{"formula": "ordered Hf₀.₅Zr₀.₅O₂", "sg": "No. 11", "xc": "r2SCAN meta-GGA", "static ε_r": 7.1, "expt.": "Hf0.5Zr0.5O2 (ferroelectric orthorhombic, Pca21): static permittivity = 40 (film, 10 nm, C-V measurement)"}
{"formula": "trigonal selenium", "xc": "DFT (PBEsol)", "cell volume per atom [Å³/atom]": 24.0, "expt.": "volume = 27.10 Å³/atom (diffraction)"}
{"formula": "Ce₂ZrO₆", "sg": "No. 164", "case": "+0.8% isotropic strain within the (0001) plane", "xc": "HSE06 hybrid DFT", "calculated E_gap [eV]": 3.29}
{"formula": "baddeleyite (zirconia)", "case": "+2% isotropic strain within the (001) plane", "xc": "DFT (PBE)", "remark": "doubtful", "reciprocal of the direction-averaged inverse hole effective mass [mₑ]": 2.381}
{"formula": "CsSnF₃ (cesium tin fluoride)", "sg": "No. 221", "xc": "HSE06 hybrid DFT", "calculated E_gap [eV]": 2.21}
{"formula": "Mg₂Hg₃S₄Se", "sg": "No. 160", "xc": "DFT (PBE)", "cell volume per atom [Å³/atom]": 26.1}
{"formula": "Sn2STe", "case": "sheet, +1% biaxial strain in its plane", "xc": "HSE06@PBE", "calculated minimum vertical band gap [eV]": 0.889}
{"formula": "PdS₂ (palladium disulfide)", "sg": "No. 205", "case": "same cell size and shape as PdSe₂", "xc": "DFT (PBEsol)", "remark": "without LO-TO splitting", "ω_max(Γ) [cm-1]": 424, "expt.": "PdS2 (Pbca): highest zone-centre phonon = 482 cm⁻¹ (film, 10 nm, polarized Raman)"}
{"formula": "Bi₃Fe₃S₈", "sg": "No. 166", "xc": "MACE-MPA-0 (machine-learned potential)", "cell volume per atom [Å³/atom]": 22.1}
{"formula": "K₂Ag₂SeTe", "sg": "No. 99", "case": "-1% isotropic strain within the (001) plane", "xc": "PET-OMat-S (machine-learned potential)", "lowest zone-centre optic mode frequency (negative when imaginary) [cm-1]": 26.96}
{"formula": "wurtzite aluminum antimonide", "xc": "DFT (PBE)", "calculated minimum vertical band gap [eV]": 0.957, "expt.": "AlSb (F-43m): smallest direct gap = 2.22 eV"}
{"formula": "Co₂NiIn", "sg": "No. 139", "case": "+2.4% isotropic strain within the (001) plane", "xc": "DFT (PBE)", "lattice strain perpendicular to the (001) planes [%]": -3.618}
{"formula": "CuGaHfTiO₆", "sg": "No. 146", "xc": "r2SCAN meta-GGA", "remark": "doubtful", "reciprocal of the direction-averaged inverse hole effective mass [mₑ]": 4.675}
{"formula": "Ca2F3Cl", "sg": "R3m", "case": "at 2 GPa", "xc": "DFT (PBEsol)", "calculated minimum vertical band gap [eV]": 5.934}
{"formula": "TaV₂N₃", "sg": "No. 187", "xc": "PET-OMat-S (machine-learned potential)", "lowest zone-centre optic mode frequency (negative when imaginary) [cm-1]": 164.2}
{"formula": "HfZrGe₂O₈", "sg": "No. 8", "xc": "MACE-MPA-0 (machine-learned potential)", "Voigt–Reuss–Hill shear modulus [GPa]": 58.30, "isotropic Young's modulus in the Voigt–Reuss–Hill (VRH) scheme [GPa]": 156.7, "ν_H": 0.343, "polycrystalline P-wave velocity [km s⁻¹]": 6.450, "S-wave velocity of the polycrystalline material [km s⁻¹]": 3.150, "elastic-constant Debye temperature T_D [K]": 450.5}
{"formula": "MnSnN₂", "sg": "No. 12", "case": "+0.8% isotropic strain within the (010) plane", "xc": "DFT (PBE)", "net spin moment [μB per atom]": 0.00}
{"formula": "ordered Ga₀.₅Al₀.₅N", "sg": "No. 160", "xc": "DFT (PBE)", "single-crystal elastic constant C33 [GPa]": 395.6, "single-crystal elastic constant C44 [GPa]": 94.74, "ν_H": 0.247, "empirically predicted hardness H_V [GPa]": 16.73, "polycrystalline P-wave velocity [km s⁻¹]": 8.451, "S-wave velocity of the polycrystalline material [km s⁻¹]": 4.895}
{"formula": "K₄PBr", "sg": "No. 166", "case": "same cell size and shape as K₄PCl", "xc": "PW91", "remark": "doubtful", "DOS within ~0.2 eV of E_F [states/eV per atom]": 0.097}
{"formula": "NaAg₂", "sg": "No. 227", "xc": "r2SCAN+D4", "DOS within ~0.2 eV of E_F [states/eV per atom]": 0.285}
{"formula": "HfPI", "sg": "P3m1", "xc": "PET-MAD-S 1.6+D3(BJ) (machine-learned potential)", "cell volume per atom [Å³/atom]": 27.0}
{"formula": "Zr5TaC4", "sg": "P3m1", "xc": "DFT (PBE)", "cell volume per atom [Å³/atom]": 15.5}
{"formula": "α-tin monoxide", "sg": "No. 129", "case": "-2% isotropic strain within the (001) plane", "xc": "vdW-DF", "remark": "doubtful: it relaxed to a cell whose proportions differ from the given one's by over 8%", "calculated E_gap [eV]": 1.03, "expt.": "unstrained SnO (P4/nmm): band gap = 0.7 eV (indirect, approximate)"}
{"formula": "ZnPtF₆", "sg": "No. 166", "xc": "SevenNet-0 (machine-learned potential)", "formation energy [eV per atom]": -1.53}